Computed values

| Crystal | Space group | Case | Method | Remark | Result | expt. |
|---|---|---|---|---|---|---|
| monoclinic Tl2Hg3Te4 | C2/c | - | BEEF-vdW | - | heat of formation -0.14 eV/atom | - |
| pyrochlore Y2Ti2O7 | Fd-3m | - | PBE | - | C33 332 GPa; C44 92.7 GPa; C66 92.7 GPa | C44 = 97.2 GPa (at room temperature, by resonant ultrasound spectroscopy, on a single crystal) |
| NaBrO3 | P213 | - | HSE06+D3 | of the electrons alone, at long wavelengths | optical index n 1.60; birefringence 0.000 | refractive index = 1.617 (cubic, single crystal, at 579 nm) |
| η-Ti4Ni2O | - | - | BEEF-vdW | - | K0 167 GPa | - |
| hexagonal Zr5Ge3 | P63/mcm | - | PET-MAD (a learned potential that was trained on r2SCAN), at its own relaxed structure and not DFT's | - | heat of formation -0.88 eV/atom | - |
| orthorhombic ZnSiN2 | - | - | r2SCAN0 | - | calculated direct band gap 6.35 eV | - |
| Ba2TiGe2O8 | Cmm2 | - | r2SCAN+rVV10 | - | average volume per atom 15.6 Å^3/atom | volume = 15.61 Å³/atom (diffraction) |
| ZrW2O8 | P213 | - | vdW-DF-cx | - | unit cell dimension a 9.223 angstrom | a = 9.18 Å (cubic, 2 K, high-resolution powder diffraction) |
| ZnSc2S4 thiospinel | - | - | optB86b-vdW | - | calculated E_gap 0.51 eV | band gap = 2.07 eV (powder, diffuse reflectance) |
| monoclinic GeP | - | - | B3LYP | it relaxed far from the starting structure | heat of formation -0.04 eV/atom | formation enthalpy = -21 kJ/mol (298.15 K) |
| Mn2SiO4 | Pnma | - | vdW-DF3-opt2 | - | C33 239 GPa; C44 41.0 GPa; C66 31.4 GPa | - |
| Cs2NaBiCl6 | Fm-3m | - | r2SCAN | - | average volume per atom 32.1 Å^3/atom | volume = 31.87 Å³/atom (298 K, diffraction) |
| orthorhombic BaSn2S5 | Pccn | - | r2SCAN | - | heat of formation -1.02 eV/atom | - |
| B2 RhAl | Pm-3m | - | HSE06 | - | average volume per atom 13.1 Å^3/atom | - |
| LuCoC2 | Amm2 | - | vdW-DF2 | - | longitudinal velocity of sound 5.42 km s⁻¹; transverse sound speed cT 3.04 km s⁻¹; θ_Debye 432 K | Debye temperature = 444 K (orthorhombic CeNiC2-type, calorimetric, low temperature specific heat) |
| tetragonal Rb2Cu2TiS4 | P42/mcm | - | HSE06 | - | heat of formation -1.20 eV/atom | - |
| cubic TaN | - | - | AM05 | - | unit cell dimension a 4.369 angstrom | a = 4.358 Å (powder) |
| filled skutterudite CeRu4Sb12 | - | - | HSE06+D3 | - | net magnetization 0.02 μB per atom | - |
| hexagonal Fe2BP3O12 | P63/m | using the r2SCAN+U-optimized structure | B3LYP | - | calculated E_gap 4.06 eV | - |
| defect chalcopyrite CdIn2Te4 | I-4 | - | vdW-DF-cx | - | unit cell dimension a 6.259 angstrom; c lattice constant 12.396 angstrom | a = 6.205, c = 12.4 Å (thiogallate) |
| orthorhombic Cs4Ge(P2Se6)2 | Pca21 | - | LDA | - | average volume per atom 29.1 Å^3/atom | volume = 32.01 Å³/atom (293 K, diffraction) |
| tetragonal La2O2Te | I4/mmm | - | PBEsol | - | heat of formation -3.06 eV/atom | - |
| CrS | C2/c | - | PBE+D3 | D3 may have made this false | calculated E_gap 0.00 eV | - |
| beta-Ba2TiO4 | - | - | MACE-MPA-0 (a learned potential that was trained on PBE), at its own relaxed structure and not DFT's | - | average volume per atom 18.5 Å^3/atom | volume = 17.61 Å³/atom (diffraction) |
| cubic BaTiO3 | Pm-3m | - | optB88-vdW | - | G_iso 113 GPa; orientation-averaged Young's modulus 278 GPa; ν (polycrystalline) 0.231; C11 301 GPa; C12 107 GPa; C13 107 GPa | Young's modulus = 120 GPa (cubic, ceramic, above Tc), C11 = 214 GPa (cubic), C12 = 140 GPa (cubic); BaTiO3 (P4mm): shear modulus = 38 GPa (ceramic, 298 K, about 99% dense, ultrasonic); BaTiO3 (tetragonal, P4mm): Poisson's ratio = 0.332 (293 K, polycrystal average from single-crystal data) |
| hexagonal Os | P63/mmc | - | LDA | - | K0 451 GPa | bulk modulus = 412 GPa |
| MnIrSn | F-43m | - | LDA | - | unit cell dimension a 5.993 angstrom | a = 6.182 Å (diffraction) |
| cubic GdRh | Pm-3m | - | r2SCANh | - | average volume per atom 20.6 Å^3/atom | volume = 20.27 Å³/atom (diffraction) |
| orthorhombic YFeO3 | Pnma | - | optB86b-vdW | - | average volume per atom 11.1 Å^3/atom | volume = 11.19 Å³/atom (diffraction) |
| Cu2CoSnS4 | I-42m | - | HSEsol | without LO-TO splitting | highest-frequency Γ mode without LO–TO splitting 366 cm-1 | - |
| Dy-211 (BaDy2CuO5) | - | - | HSE06 | - | optical dielectric constant 4.21 | - |
| orthorhombic CsSmCdSe3 | Cmcm | - | r2SCAN | - | heat of formation -1.61 eV/atom | - |